{"compound": "C38H30S2", "space_group": "P-1, triclinic", "method": "r2SCAN+rVV10", "volume [Å³/atom]": 9.5}
{"compound": "B2Ce2Co5", "space_group": "P63/mmc, hexagonal", "measured": "volume = 12.58 Å³/atom (diffraction)", "method": "r2SCAN", "volume [Å³/atom]": 12.2}
{"compound": "Cl6Cs2IMn", "space_group": "I4/mmm, tetragonal", "method": "r2SCAN+U+rVV10", "volume [Å³/atom]": 33.0}
{"compound": "Zr3CdH", "space_group": "Pm-3m", "method": "r2SCAN", "volume [Å³/atom]": 17.9}
{"compound": "BaIrRhSb2", "space_group": "I-4m2, tetragonal", "method": "r2SCAN+rVV10", "volume [Å³/atom]": 24.5}
{"compound": "CeCoHP", "space_group": "P4/nmm, tetragonal", "method": "r2SCAN", "volume [Å³/atom]": 14.3}
{"compound": "AgY3", "space_group": "Immm, orthorhombic", "method": "r2SCAN", "volume [Å³/atom]": 28.6}
{"compound": "Ag2Au9Sb", "space_group": "P4/mmm, tetragonal", "method": "r2SCAN", "volume [Å³/atom]": 18.1}
{"compound": "HfNPtTi2", "space_group": "P4/mmm, tetragonal", "method": "r2SCAN", "volume [Å³/atom]": 14.6}
{"compound": "Cl6KPb2Rb", "space_group": "Amm2, orthorhombic", "method": "r2SCAN+rVV10", "volume [Å³/atom]": 33.1}
{"compound": "BLaNiRh2", "space_group": "P4/mmm, tetragonal", "method": "r2SCAN", "volume [Å³/atom]": 14.8}
{"compound": "F7RbYbZr", "space_group": "Cmcm, orthorhombic", "method": "r2SCAN", "volume [Å³/atom]": 16.7}
{"compound": "VAgAu4", "space_group": "Pmmm", "method": "r2SCAN", "volume [Å³/atom]": 17.1}
{"compound": "KNbTeO6", "space_group": "Ima2", "method": "r2SCAN", "volume [Å³/atom]": 15.2}
{"compound": "Br4Cl2MoTl2", "space_group": "C2/m, monoclinic", "method": "r2SCAN+U+rVV10", "volume [Å³/atom]": 28.8}
{"compound": "GeLi4O6Pb", "space_group": "C2, monoclinic", "method": "r2SCAN", "volume [Å³/atom]": 9.7}